Computed values

With rVV10, we obtain for SnPtTe4 (space group P-3m1) a mass density of 7.750 g cm⁻³, an average nearest-neighbour interatomic distance of 2.913 angstrom, an a of 4.207 angstrom, a lattice parameter c of 11.52 angstrom and a mean bond length between the Te site and its 3 nearest neighbours of 2.913 angstrom.
Calculations on Ga3AlAs4 (space group Cm) with MACE-MPA-0 (machine-learned potential) yield a frequency of the lowest Γ-point optical mode (negative values denote imaginary frequencies) of 63.22 1/cm.
Calculations on AgCrO2 (space group C2/m) (-2% biaxial strain in the (100) plane) with GGA-PBEsol (remark: doubtful) yield a hole eff. mass (directional harmonic avg.) of 0.922 mₑ.
With vdW-DF-cx, we obtain for K5CuSb2 (space group R-3m) (-1.2% isotropic strain within the (0001) plane) a calculated smallest direct gap of 1.200 eV.
With GGA-PBEsol, we obtain for Pb2Si3Ge5 (space group I-4m2) a mass density of 5.749 g cm⁻³, an average nearest-neighbour interatomic distance of 2.485 angstrom, an a of 4.101 angstrom, a lattice parameter c of 29.60 angstrom and a mean bond length between the Pb site and its 4 nearest neighbours of 2.672 angstrom.
With MACE-MPA-0 (machine-learned potential), we obtain for C15 LaNi2 (space group Fd-3m) (+0.5% isotropic strain within the (111) plane) (remark: without LO-TO splitting) a highest phonon wavenumber at q = 0 (without LO–TO splitting) of 192 1/cm.
With GGA-PBEsol, we obtain for Pb2HfTiO6 (space group Pmm2) (-1% isotropic strain within the (100) plane) a calculated smallest direct gap of 2.306 eV.
Calculations on CoMgAl4O8 (space group F-43m) with rigid-ion Morse (force field) yield a cell volume per atom of 9.4 A^3/atom.
Calculations on CuInW2O8 (space group C2/c) (+1.2% isotropic strain within the (100) plane) with GGA-PBEsol yield a cell volume per atom of 11.6 A^3/atom. In the lab, unstrained CuInW2O8 (C2/c) shows a volume of 11.68 Å³/atom (diffraction).
With GGA-PBE, we obtain for Mn2HgCd (space group Fm-3m) (uniaxial strain ∥ [111]: +1.2%) a magnetic moment of 0.00 Bohr magnetons per atom.
With GGA-PBEsol, we obtain for TlGa3AlN5 (space group R3m) a ΔEf of -0.42 eV atom⁻¹.
With GGA-PBE, we obtain for Ti2NbN3 (space group Immm) (uniaxial strain ∥ [100]: -0.75%) a largest Ti–ligand distance in the first coordination shell of 2.159 angstrom and an average transverse strain of 0.214 %.
Calculations on ZnCdCuO3 (space group P4mm) with rev-vdW-DF2 yield a mean density of states in a window of roughly ±0.4 eV centred on EF of 0.322 states/eV per atom, a spin polarisation of the electronic states near the Fermi level of -1.96 % and a largest atomic spin magnetic moment of 0.105 μB.
With GGA-PBEsol, we obtain for BaSrZrTiO6 (space group Pmm2) an electron band mass of 0.62 mₑ.
Calculations on Sr2HfRuO6 (space group P4/mmm) with GGA-PBE (remark: doubtful) yield a spin polarisation of the electronic states near the Fermi level of -65.88 %.
With rev-vdW-DF2, we obtain for Hf2Si4C3Ge3 (space group P3m1) a cell volume per atom of 16.2 A^3/atom.
Calculations on a sheet of Ga2SeS with PBE+D3 yield an electron band mass of 0.19 mₑ.
With GGA-PBEsol, we obtain for Nb5Al2C3 (space group R-3m) (remark: doubtful) a mean density of states in a window of roughly ±0.2 eV centred on EF of 0.315 states/eV per atom.
Calculations on Fe4RhCo3 (space group P4/mmm) (-3.6% biaxial strain in the (001) plane, other dimensions held) with GGA-PBEsol yield an average nearest-neighbour interatomic distance of 2.388 angstrom, a shortest Co–X distance (X in the first shell) of 2.369 angstrom and a largest Co–ligand distance in the first coordination shell of 2.447 angstrom.
With LAK, we obtain for Ga6P4SbAs (space group Pm) a calculated VBM–CBM gap of 1.19 eV.
Calculations on Mn3GaN (space group Pm-3m) with GGA-PBE yield a magnetic moment of 0.62 Bohr magnetons per atom.
Calculations on GeSiO4 (space group C2221) with RPBE yield a hole eff. mass (directional harmonic avg.) of 2.748 mₑ.
With GGA-PBEsol, we obtain for CuSbSe2 (space group P3m1) a ΔEf of 0.00 eV atom⁻¹. Measurements on CuSbSe2 (Pnma) find a formation enthalpy of -98.4 kJ/mol (at 298 K, by electromotive force measurements).
Calculations on a 2D sheet of Bi2Te3 with LDA yield a frequency of the lowest Γ-point optical mode (negative values denote imaginary frequencies) of 39.37 1/cm.
Calculations on HfZrO4 (space group P21/c) with PET-OMAD-S (machine-learned potential) yield an energy relative to the Pban phase of 31.16 meV per atom.
Calculations on NiCuAl2 (space group P4/mmm) with GGA-PBEsol yield a cell volume per atom of 12.3 A^3/atom.
Calculations on a 2D sheet of Sc2Te3 (εxx = +2%, other strain components zero, x ∥ shortest lattice vector) with GGA-PBE yield an electron affinity of 4.72 eV.
With r²SCAN, we obtain for Zr2PtAg (space group P4/mmm) (remark: doubtful: it includes the strain energy of another functional's geometry) a ΔEf of -0.50 eV atom⁻¹.
With GGA-PBE, we obtain for Hf2Ti2C3N (space group R3m) (+0.8% uniaxial strain along [1-100]) a cell volume per atom of 11.3 A^3/atom.
Calculations on BaSrTi2O6 (space group Pm) (uniaxial strain ∥ [100]: +3%) with GGA-PBE yield a strain-induced change in total energy of 1.205 meV per atom and a uniaxial stress (+ tensile, − compressive) of 1.053 GPa.
With PET-MAD-S 1.6+D3(BJ) (machine-learned potential), we obtain for BiSb3SeTe5 (space group Cm) (remark: without LO-TO splitting) a highest phonon wavenumber at q = 0 (without LO–TO splitting) of 187 1/cm.
With revTPSS, we obtain for NbTaCSi (space group R3m) a mean density of states in a window of roughly ±0.2 eV centred on EF of 0.654 states/eV per atom and a mean Fermi velocity ⟨vF⟩ of 5.016 10⁵ m/s.